Computed values

- magnesium cadmium selenide Mg3Cd5Se16 (space group R-3), temperature: 300: r2SCAN+rVV10 lattice thermal conductivity in its best direction at 300 K by the Boltzmann equation in r2SCAN 1.52 W/(m K), mean lattice thermal conductivity with one isotope of each element at 300 K by the Boltzmann equation in r2SCAN 1.51 W/(m K), share of the heat-carrying phonons' scattering that is by four-phonon collisions at 300 K by the Boltzmann equation in r2SCAN 9.1 %, free path beyond which half of the heat is carried at 300 K by the Boltzmann equation in r2SCAN 39.2 nm, lattice thermal conductivity along a at 300 K by the Boltzmann equation in r2SCAN 1.48 W/(m K), lattice thermal conductivity along b at 300 K by the Boltzmann equation in r2SCAN 1.48 W/(m K)
- magnesium mercury selenide Mg3HgSe4 (space group P-43m): r2SCAN+rVV10 lattice thermal conductivity in its best direction at 300 K by the Boltzmann equation in r2SCAN 3.09 W/(m K)
- SnGeTeSe (space group Pmn21), temperature: 300: r2SCAN+rVV10 lattice thermal conductivity in its best direction at 300 K by the Boltzmann equation in r2SCAN 4.42 W/(m K), mean lattice thermal conductivity with one isotope of each element at 300 K by the Boltzmann equation in r2SCAN 2.49 W/(m K), share of the heat-carrying phonons' scattering that is by four-phonon collisions at 300 K by the Boltzmann equation in r2SCAN 16.0 %, free path beyond which half of the heat is carried at 300 K by the Boltzmann equation in r2SCAN 17.9 nm, lattice thermal conductivity along a at 300 K by the Boltzmann equation in r2SCAN 4.42 W/(m K), lattice thermal conductivity along b at 300 K by the Boltzmann equation in r2SCAN 0.77 W/(m K)
- indium nitride InN (space group Pbam), temperature: 300: r2SCAN (remark: without scattering by electrons) lattice thermal conductivity in its best direction at 300 K by the Boltzmann equation in r2SCAN 75.16 W/(m K), mean lattice thermal conductivity with one isotope of each element at 300 K by the Boltzmann equation in r2SCAN 59.90 W/(m K), lattice thermal conductivity along a at 300 K by the Boltzmann equation in r2SCAN 48.46 W/(m K), lattice thermal conductivity along b at 300 K by the Boltzmann equation in r2SCAN 55.07 W/(m K), lattice thermal conductivity along c at 300 K by the Boltzmann equation in r2SCAN 75.16 W/(m K); vs expt.: InN (P63mc): thermal conductivity = 120 W/(m K) (295 K), thermal conductivity = 1.2 W/(cm K)
- cesium potassium antimonide CsKSb (space group Pnma), temperature: 300: r2SCAN+rVV10 lattice thermal conductivity in its best direction at 300 K by the Boltzmann equation in r2SCAN 0.37 W/(m K), mean lattice thermal conductivity with one isotope of each element at 300 K by the Boltzmann equation in r2SCAN 0.35 W/(m K), share of the heat-carrying phonons' scattering that is by four-phonon collisions at 300 K by the Boltzmann equation in r2SCAN 15.6 %, free path beyond which half of the heat is carried at 300 K by the Boltzmann equation in r2SCAN 9.4 nm, lattice thermal conductivity along a at 300 K by the Boltzmann equation in r2SCAN 0.34 W/(m K), lattice thermal conductivity along b at 300 K by the Boltzmann equation in r2SCAN 0.37 W/(m K)
- Sc2WO6 (space group P42/mnm): r2SCAN lattice thermal conductivity in its best direction at 300 K by the Boltzmann equation in r2SCAN 10.43 W/(m K), ratio of the lattice thermal conductivity to the linear expansion at 300 K in r2SCAN 2.11 MW/m
- magnesium mercury telluride Mg2HgTe3 (space group Cc): r2SCAN+rVV10 lattice thermal conductivity in its best direction at 300 K by the Boltzmann equation in r2SCAN 1.29 W/(m K)
- strontium ruthenium hydride SrRu2H6 (space group Pnma), temperature: 300: r2SCAN lattice thermal conductivity in its best direction at 300 K by the Boltzmann equation in r2SCAN 4.58 W/(m K), mean lattice thermal conductivity with one isotope of each element at 300 K by the Boltzmann equation in r2SCAN 4.50 W/(m K), share of the heat-carrying phonons' scattering that is by four-phonon collisions at 300 K by the Boltzmann equation in r2SCAN 20.0 %, free path beyond which half of the heat is carried at 300 K by the Boltzmann equation in r2SCAN 55.8 nm, lattice thermal conductivity along a at 300 K by the Boltzmann equation in r2SCAN 4.35 W/(m K), lattice thermal conductivity along b at 300 K by the Boltzmann equation in r2SCAN 4.13 W/(m K)
- AgMo9NaSe11Tl2 (space group Cc), temperature: 300: r2SCAN lattice thermal conductivity in its best direction at 300 K by the Boltzmann equation in r2SCAN 0.33 W/(m K), mean lattice thermal conductivity with one isotope of each element at 300 K by the Boltzmann equation in r2SCAN 0.30 W/(m K), share of the heat-carrying phonons' scattering that is by four-phonon collisions at 300 K by the Boltzmann equation in r2SCAN 19.7 %, free path beyond which half of the heat is carried at 300 K by the Boltzmann equation in r2SCAN 2.3 nm, lattice thermal conductivity along a at 300 K by the Boltzmann equation in r2SCAN 0.28 W/(m K), lattice thermal conductivity along b at 300 K by the Boltzmann equation in r2SCAN 0.27 W/(m K)
- AgZnInTe3 (space group Cm): r2SCAN+rVV10 lattice thermal conductivity in its best direction at 300 K by the Boltzmann equation in r2SCAN 2.67 W/(m K)
- stannite Cu2HgSiTe4, temperature: 300: r2SCAN+rVV10 lattice thermal conductivity in its best direction at 300 K by the Boltzmann equation in r2SCAN 2.82 W/(m K), mean lattice thermal conductivity with one isotope of each element at 300 K by the Boltzmann equation in r2SCAN 2.62 W/(m K), share of the heat-carrying phonons' scattering that is by four-phonon collisions at 300 K by the Boltzmann equation in r2SCAN 21.9 %, free path beyond which half of the heat is carried at 300 K by the Boltzmann equation in r2SCAN 78.0 nm, lattice thermal conductivity along a at 300 K by the Boltzmann equation in r2SCAN 2.82 W/(m K), lattice thermal conductivity along b at 300 K by the Boltzmann equation in r2SCAN 2.82 W/(m K)
- Al3As4InSeZn (space group R3m), temperature: 300: r2SCAN lattice thermal conductivity in its best direction at 300 K by the Boltzmann equation in r2SCAN 19.62 W/(m K), mean lattice thermal conductivity with one isotope of each element at 300 K by the Boltzmann equation in r2SCAN 16.54 W/(m K), share of the heat-carrying phonons' scattering that is by four-phonon collisions at 300 K by the Boltzmann equation in r2SCAN 11.3 %, free path beyond which half of the heat is carried at 300 K by the Boltzmann equation in r2SCAN 118.8 nm, lattice thermal conductivity along a at 300 K by the Boltzmann equation in r2SCAN 19.62 W/(m K), lattice thermal conductivity along b at 300 K by the Boltzmann equation in r2SCAN 19.62 W/(m K)
- Al9Bi2CaSb7Te (space group R3m), temperature: 300: r2SCAN lattice thermal conductivity in its best direction at 300 K by the Boltzmann equation in r2SCAN 17.03 W/(m K), mean lattice thermal conductivity with one isotope of each element at 300 K by the Boltzmann equation in r2SCAN 13.21 W/(m K), share of the heat-carrying phonons' scattering that is by four-phonon collisions at 300 K by the Boltzmann equation in r2SCAN 25.3 %, free path beyond which half of the heat is carried at 300 K by the Boltzmann equation in r2SCAN 78.1 nm, lattice thermal conductivity along a at 300 K by the Boltzmann equation in r2SCAN 17.03 W/(m K), lattice thermal conductivity along b at 300 K by the Boltzmann equation in r2SCAN 17.03 W/(m K)
- As2Ge2Sr (space group P42mc), temperature: 300: r2SCAN lattice thermal conductivity in its best direction at 300 K by the Boltzmann equation in r2SCAN 1.08 W/(m K), mean lattice thermal conductivity with one isotope of each element at 300 K by the Boltzmann equation in r2SCAN 1.07 W/(m K), share of the heat-carrying phonons' scattering that is by four-phonon collisions at 300 K by the Boltzmann equation in r2SCAN 13.5 %, free path beyond which half of the heat is carried at 300 K by the Boltzmann equation in r2SCAN 25.2 nm, lattice thermal conductivity along a at 300 K by the Boltzmann equation in r2SCAN 1.08 W/(m K), lattice thermal conductivity along b at 300 K by the Boltzmann equation in r2SCAN 1.08 W/(m K)
- PdGe2O6 (space group Pnnm): r2SCAN lattice thermal conductivity in its best direction at 300 K by the Boltzmann equation in r2SCAN 31.95 W/(m K)
- MgPdF6 (space group R-3), temperature: 300: r2SCAN lattice thermal conductivity in its best direction at 300 K by the Boltzmann equation in r2SCAN 13.00 W/(m K), mean lattice thermal conductivity with one isotope of each element at 300 K by the Boltzmann equation in r2SCAN 10.42 W/(m K), share of the heat-carrying phonons' scattering that is by four-phonon collisions at 300 K by the Boltzmann equation in r2SCAN 8.9 %, free path beyond which half of the heat is carried at 300 K by the Boltzmann equation in r2SCAN 41.3 nm, lattice thermal conductivity along a at 300 K by the Boltzmann equation in r2SCAN 9.01 W/(m K), lattice thermal conductivity along b at 300 K by the Boltzmann equation in r2SCAN 9.01 W/(m K)
- C (space group Fd-3m): r2SCAN lattice thermal conductivity in its best direction at 300 K by the Boltzmann equation in r2SCAN 2320.69 W/(m K), rise in the lattice thermal conductivity in r2SCAN at 300 K with one isotope of each element 43.4 %
- LiMgNaS4Si (space group Pc), temperature: 300: r2SCAN+rVV10 lattice thermal conductivity in its best direction at 300 K by the Boltzmann equation in r2SCAN 3.09 W/(m K), mean lattice thermal conductivity with one isotope of each element at 300 K by the Boltzmann equation in r2SCAN 2.29 W/(m K), share of the heat-carrying phonons' scattering that is by four-phonon collisions at 300 K by the Boltzmann equation in r2SCAN 18.0 %, free path beyond which half of the heat is carried at 300 K by the Boltzmann equation in r2SCAN 36.4 nm, lattice thermal conductivity along a at 300 K by the Boltzmann equation in r2SCAN 1.96 W/(m K), lattice thermal conductivity along b at 300 K by the Boltzmann equation in r2SCAN 1.76 W/(m K)
- B3 BeTe, temperature: 300: r2SCAN lattice thermal conductivity in its best direction at 300 K by the Boltzmann equation in r2SCAN 77.35 W/(m K), mean lattice thermal conductivity with one isotope of each element at 300 K by the Boltzmann equation in r2SCAN 152.78 W/(m K), share of the heat-carrying phonons' scattering that is by four-phonon collisions at 300 K by the Boltzmann equation in r2SCAN 10.1 %, free path beyond which half of the heat is carried at 300 K by the Boltzmann equation in r2SCAN 162.3 nm, lattice thermal conductivity along a at 300 K by the Boltzmann equation in r2SCAN 77.35 W/(m K), lattice thermal conductivity along b at 300 K by the Boltzmann equation in r2SCAN 77.35 W/(m K)
- MgO6SrTe2 (space group Pnma), temperature: 300: r2SCAN lattice thermal conductivity in its best direction at 300 K by the Boltzmann equation in r2SCAN 1.40 W/(m K), mean lattice thermal conductivity with one isotope of each element at 300 K by the Boltzmann equation in r2SCAN 0.95 W/(m K), share of the heat-carrying phonons' scattering that is by four-phonon collisions at 300 K by the Boltzmann equation in r2SCAN 29.0 %, free path beyond which half of the heat is carried at 300 K by the Boltzmann equation in r2SCAN 2.1 nm, lattice thermal conductivity along a at 300 K by the Boltzmann equation in r2SCAN 0.77 W/(m K), lattice thermal conductivity along b at 300 K by the Boltzmann equation in r2SCAN 1.40 W/(m K)
- calcium indium oxide Ca2In2O5 (space group Pnma): r2SCAN lattice thermal conductivity in its best direction at 300 K by the Boltzmann equation in r2SCAN 4.35 W/(m K), ratio of the lattice thermal conductivity to the linear expansion at 300 K in r2SCAN 0.47 MW/m
- chalcopyrite BeP2Si, temperature: 300: r2SCAN lattice thermal conductivity in its best direction at 300 K by the Boltzmann equation in r2SCAN 131.36 W/(m K), mean lattice thermal conductivity with one isotope of each element at 300 K by the Boltzmann equation in r2SCAN 128.45 W/(m K), share of the heat-carrying phonons' scattering that is by four-phonon collisions at 300 K by the Boltzmann equation in r2SCAN 5.3 %, free path beyond which half of the heat is carried at 300 K by the Boltzmann equation in r2SCAN 638.6 nm, lattice thermal conductivity along a at 300 K by the Boltzmann equation in r2SCAN 123.55 W/(m K), lattice thermal conductivity along b at 300 K by the Boltzmann equation in r2SCAN 123.55 W/(m K)
- magnesium platinum oxide MgPt3O6 (space group Cmmm), temperature: 300: r2SCAN lattice thermal conductivity in its best direction at 300 K by the Boltzmann equation in r2SCAN 39.55 W/(m K), mean lattice thermal conductivity with one isotope of each element at 300 K by the Boltzmann equation in r2SCAN 31.50 W/(m K), share of the heat-carrying phonons' scattering that is by four-phonon collisions at 300 K by the Boltzmann equation in r2SCAN 7.0 %, free path beyond which half of the heat is carried at 300 K by the Boltzmann equation in r2SCAN 111.3 nm, lattice thermal conductivity along a at 300 K by the Boltzmann equation in r2SCAN 30.65 W/(m K), lattice thermal conductivity along b at 300 K by the Boltzmann equation in r2SCAN 23.05 W/(m K)
- majindeite (Mg2Mo3O8), temperature: 300: r2SCAN lattice thermal conductivity in its best direction at 300 K by the Boltzmann equation in r2SCAN 22.47 W/(m K), mean lattice thermal conductivity with one isotope of each element at 300 K by the Boltzmann equation in r2SCAN 19.98 W/(m K), share of the heat-carrying phonons' scattering that is by four-phonon collisions at 300 K by the Boltzmann equation in r2SCAN 1.8 %, free path beyond which half of the heat is carried at 300 K by the Boltzmann equation in r2SCAN 77.5 nm, lattice thermal conductivity along a at 300 K by the Boltzmann equation in r2SCAN 22.47 W/(m K), lattice thermal conductivity along b at 300 K by the Boltzmann equation in r2SCAN 22.47 W/(m K)
- mercury indium selenide HgIn2Se4 (space group P-42m), temperature: 300: r2SCAN+rVV10 lattice thermal conductivity in its best direction at 300 K by the Boltzmann equation in r2SCAN 2.22 W/(m K), mean lattice thermal conductivity with one isotope of each element at 300 K by the Boltzmann equation in r2SCAN 1.99 W/(m K), share of the heat-carrying phonons' scattering that is by four-phonon collisions at 300 K by the Boltzmann equation in r2SCAN 23.3 %, free path beyond which half of the heat is carried at 300 K by the Boltzmann equation in r2SCAN 24.2 nm, lattice thermal conductivity along a at 300 K by the Boltzmann equation in r2SCAN 2.22 W/(m K), lattice thermal conductivity along b at 300 K by the Boltzmann equation in r2SCAN 2.22 W/(m K)
- B4Se3Zn (space group P-43m), temperature: 300, grain: 20: r2SCAN lattice thermal conductivity in its best direction at 300 K by the Boltzmann equation in r2SCAN 27.96 W/(m K), mean lattice thermal conductivity with one isotope of each element at 300 K by the Boltzmann equation in r2SCAN 34.30 W/(m K), share of the heat-carrying phonons' scattering that is by four-phonon collisions at 300 K by the Boltzmann equation in r2SCAN 6.2 %, free path beyond which half of the heat is carried at 300 K by the Boltzmann equation in r2SCAN 51.7 nm, lattice thermal conductivity along a at 300 K by the Boltzmann equation in r2SCAN 27.96 W/(m K), lattice thermal conductivity along b at 300 K by the Boltzmann equation in r2SCAN 27.96 W/(m K)
- cadmium gallium tin phosphide CdGa3SnP5 (space group P1), temperature: 300: r2SCAN+rVV10 lattice thermal conductivity in its best direction at 300 K by the Boltzmann equation in r2SCAN 24.35 W/(m K), mean lattice thermal conductivity with one isotope of each element at 300 K by the Boltzmann equation in r2SCAN 25.40 W/(m K), share of the heat-carrying phonons' scattering that is by four-phonon collisions at 300 K by the Boltzmann equation in r2SCAN 10.9 %, free path beyond which half of the heat is carried at 300 K by the Boltzmann equation in r2SCAN 490.1 nm, lattice thermal conductivity along a at 300 K by the Boltzmann equation in r2SCAN 23.31 W/(m K), lattice thermal conductivity along b at 300 K by the Boltzmann equation in r2SCAN 24.31 W/(m K)
- MgSnSb2 (space group I-42d), temperature: 300: r2SCAN+rVV10 lattice thermal conductivity in its best direction at 300 K by the Boltzmann equation in r2SCAN 7.96 W/(m K), mean lattice thermal conductivity with one isotope of each element at 300 K by the Boltzmann equation in r2SCAN 8.02 W/(m K), share of the heat-carrying phonons' scattering that is by four-phonon collisions at 300 K by the Boltzmann equation in r2SCAN 19.0 %, free path beyond which half of the heat is carried at 300 K by the Boltzmann equation in r2SCAN 329.6 nm, lattice thermal conductivity along a at 300 K by the Boltzmann equation in r2SCAN 7.88 W/(m K), lattice thermal conductivity along b at 300 K by the Boltzmann equation in r2SCAN 7.88 W/(m K)
- CuGaGe4Ni4Ti5 (space group R3m), temperature: 300: r2SCAN lattice thermal conductivity in its best direction at 300 K by the Boltzmann equation in r2SCAN 19.64 W/(m K), mean lattice thermal conductivity with one isotope of each element at 300 K by the Boltzmann equation in r2SCAN 20.16 W/(m K), share of the heat-carrying phonons' scattering that is by four-phonon collisions at 300 K by the Boltzmann equation in r2SCAN 3.3 %, free path beyond which half of the heat is carried at 300 K by the Boltzmann equation in r2SCAN 53.4 nm, lattice thermal conductivity along a at 300 K by the Boltzmann equation in r2SCAN 19.64 W/(m K), lattice thermal conductivity along b at 300 K by the Boltzmann equation in r2SCAN 19.64 W/(m K)
- OSi8Y (space group R-3m), temperature: 300: r2SCAN lattice thermal conductivity in its best direction at 300 K by the Boltzmann equation in r2SCAN 40.97 W/(m K), mean lattice thermal conductivity with one isotope of each element at 300 K by the Boltzmann equation in r2SCAN 33.43 W/(m K), share of the heat-carrying phonons' scattering that is by four-phonon collisions at 300 K by the Boltzmann equation in r2SCAN 5.3 %, free path beyond which half of the heat is carried at 300 K by the Boltzmann equation in r2SCAN 68.7 nm, lattice thermal conductivity along a at 300 K by the Boltzmann equation in r2SCAN 40.97 W/(m K), lattice thermal conductivity along b at 300 K by the Boltzmann equation in r2SCAN 40.97 W/(m K)
- ScTi4Ni4CuGe5 (space group Imm2), temperature: 300: r2SCAN lattice thermal conductivity in its best direction at 300 K by the Boltzmann equation in r2SCAN 17.15 W/(m K), mean lattice thermal conductivity with one isotope of each element at 300 K by the Boltzmann equation in r2SCAN 16.20 W/(m K), share of the heat-carrying phonons' scattering that is by four-phonon collisions at 300 K by the Boltzmann equation in r2SCAN 3.5 %, free path beyond which half of the heat is carried at 300 K by the Boltzmann equation in r2SCAN 47.9 nm, lattice thermal conductivity along a at 300 K by the Boltzmann equation in r2SCAN 16.89 W/(m K), lattice thermal conductivity along b at 300 K by the Boltzmann equation in r2SCAN 17.15 W/(m K)
- SSe2 (space group P21/c), temperature: 300: r2SCAN+rVV10 lattice thermal conductivity in its best direction at 300 K by the Boltzmann equation in r2SCAN 2.90 W/(m K), mean lattice thermal conductivity with one isotope of each element at 300 K by the Boltzmann equation in r2SCAN 1.26 W/(m K), share of the heat-carrying phonons' scattering that is by four-phonon collisions at 300 K by the Boltzmann equation in r2SCAN 23.1 %, free path beyond which half of the heat is carried at 300 K by the Boltzmann equation in r2SCAN 7.3 nm, lattice thermal conductivity along a at 300 K by the Boltzmann equation in r2SCAN 2.90 W/(m K), lattice thermal conductivity along b at 300 K by the Boltzmann equation in r2SCAN 0.44 W/(m K)